compound	space group	observed	method	result
Sr2CaMoO6	P21/c	volume 13.79 Å³/atom (diffraction)	r2SCAN+rVV10	V/N 13.7 Å^3/atom
LiMg2Zn3Be3ScSe10	Pm	-	r2SCAN	elastic shear modulus 24 GPa; Young's modulus (Y) 62 GPa